Simulation summary

compound & space group & case & method & remark & result & measured \\
\hline
La$_2$Cu$_3$Al & P6$_3$/mmc & neutral copper vacancy (VCu), 36-atom cell & r2SCAN+SOC & - & electronic density of states near the Fermi level (within about 0.4 eV) 0.496 states/eV per atom & - \\
CdO & R3m & fluorine atom occupying an oxygen lattice site (FO) (site 1 of 3), 1 in 12 & HSE06 & - & calculated largest E$_g$ near the Fermi energy 0.773 eV; calculated HOMO-LUMO energy gap ΔE$_{HL}$ 0.000 eV & undoped CdO (Fm-3m): optical gap 2.5 eV (direct) \\
Ti$_3$ZnC$_2$ & P6$_3$/mmc & neutral zinc vacancy (VZn), 48-atom cell & SOGGA & - & electronic density of states near the Fermi level (within about 0.4 eV) 0.528 states/eV per atom & - \\
CuZn$_2$P$_2$O$_8$ & P$\bar{1}$ & (001) face, 12.3 Å film & r2SCAN & - & surface energy 0.4 J m-2 & - \\
MnAsS4 & - & sheet & r2SCAN & - & electronic density of states near the Fermi level (within about 0.4 eV) 0.190 states/eV per atom; electron spin polarization in an energy window around E$_F$ 3.99 %; highest spin magnetic moment among all atomic sites 2.794 Bohr magnetons & - \\
Ni$_2$MnGa & I4/mmm & (100) face, 3.7 Å film & LDA & - & net magnetic moment μ 1.1 Bohr magnetons per atom & - \\
BaZrAs$_2$O$_8$ & P$\bar{3}$ & titanium atom occupying an arsenic lattice site (TiAs), 1 in 6 & r2SCAN & - & total magnetic moment per cell 1 Bohr magnetons; highest spin magnetic moment among all atomic sites 0.484 Bohr magnetons & - \\
chalcopyrite MgSiP$_2$ & - & zirconium atom occupying a magnesium lattice site (ZrMg), 1 in 10 & WC & doubtful: it includes the strain energy of another functional's geometry & substitution energy E$_{sub}$ 1.3 eV & - \\
Nb3Pd & - & (010) film, about 9 Å thick ({110} on the underlying cubic axes) & PBEsol+DMFT & - & largest paramagnetic-state d-shell local moment at long times 0.228 Bohr magnetons; largest instantaneous d-electron local moment 1.806 Bohr magnetons; quasi-particle mass in units of the bare band mass 1.149 & - \\
MgBe$_2$S$_3$ & Cc & (010) face, 16.4 Å film & PBEsol+D3(BJ) & - & ionisation energy 6.1 eV & - \\
Sc$_3$IrO & Cmcm & selenium atom occupying an oxygen lattice site (SeO), 1 in 6 & r2SCAN & - & electronic density of states near the Fermi level (within about 0.4 eV) 0.660 states/eV per atom & - \\
MnNiP & P4/nmm & (100) surface, 8.4 Å film & r2SCAN+rVV10 & - & workfunction 4.7 eV & - \\
FeCo$_6$Pd & P3m1 & (11$\bar{2}$0) face, 5.0 Å film & PET-OMat-S (machine-learned potential) & - & surface energy 2.2 J m-2 & - \\
Cs$_2$KRbMg$_2$Cd$_2$Sb$_4$ & Fmm2 & - & HSE06 & - & heat of formation -0.6 eV per atom & - \\
Ag$_2$Te$_2$Se & C2/m & (100) face, 10.4 Å film & mBEEF & - & calculated energy band gap 0.0 eV & - \\
Ag7AuCuSn2 & Cm & - & SG4 & - & electronic density of states near the Fermi level (within about 0.4 eV) 0.292 states/eV per atom & - \\
TlFeS2 & C2/m & - & MACE-MPA-0 (machine-learned potential) & not the ground state & volume 24 Å^3/atom & volume 23.69 Å³/atom (diffraction) \\
CsCuF$_3$ & I4/mcm & - & HSE06 & - & Voigt–Reuss–Hill shear modulus 16.84 GPa; VRH Young's modulus 42.20 GPa; C11 39.96 GPa; C12 9.09 GPa; C13 19.01 GPa; C33 120.8 GPa & - \\
BaAu$_2$Si & I4$_1$/amd & (110) face, 9.4 Å film & MS-B86bl & - & workfunction 2.9 eV & - \\
ScNi2Al3 & P63/mmc & neutral Al vacancy (4-fold site), 48-atom cell & r2SCAN & - & average outward displacement of the defect's nearest neighbors -0.059 angstrom; largest host-atom relaxation distance 0.352 angstrom & - \\
Mo$_2$STe$_3$ & P3m1 & neutral oxygen interstitial defect (O$_{i}$), 24-atom cell, from the pure elements & PBEsol & doubtful: it includes the strain energy of another functional's geometry & formation energy E$_f$ 0.7 eV & - \\
KSnH & Ama2 & - & PBEsol & - & incompressibility 16 GPa & - \\
RbInPo & Cmcm & (001) face, 8.3 Å film & HSE06 & - & E$_{vac}$ − E$_{CBM}$ 2.7 eV & - \\
Ni7Ge & Fm-3m & Si substituting for Ge, 1 in 4 & r2SCAN & - & a-axis length 7.004 angstrom; average of the 12 shortest interatomic distances from the doping site 2.448 angstrom; volume change per atom -0.774 % & - \\
Fr$_5$Br$_4$I & Immm & (100) face, 7.9 Å film & HSE06 & - & ionisation energy 5.7 eV & - \\
Ba$_4$La$_4$SbAs$_3$ & Amm2 & - & r2SCAN & - & heat of formation -1.1 eV per atom & - \\
PdNiGe & P31m & - & HISS & - & electronic density of states near the Fermi level (within about 0.4 eV) 0.187 states/eV per atom & - \\
TaRu & - & (010)-oriented film, about 10 Å thick, with Co for the outermost Ru & HSE12s & - & electronic density of states near the Fermi level (within about 0.2 eV) 0.445 states/eV per atom; electron spin polarization in an energy window around E$_F$ -3.66 %; highest spin magnetic moment among all atomic sites 1.835 Bohr magnetons & - \\
CaAg$_2$GeF$_8$ & Cmmm & (010) face, 7.6 Å film & HISS & - & calculated smallest valence-to-conduction band gap at the same k-point 5.090 eV & - \\
Ag2Cu5Al5 & P3m1 & Ga substituting for Al (site 4 of 5), 20% Ga & PBEsol+D3(BJ) & - & electronic density of states near the Fermi level (within about 0.4 eV) 0.299 states/eV per atom & - \\
ZrOs$_3$B$_2$ & P6/mmm & - & r2SCAN & - & electronic density of states near the Fermi level (within about 0.4 eV) 0.591 states/eV per atom & - \\
TiV$_2$Ru & F$\bar{4}$3m & - & LDA & doubtful: it includes the strain energy of another functional's geometry & heat of formation -0.3 eV per atom & - \\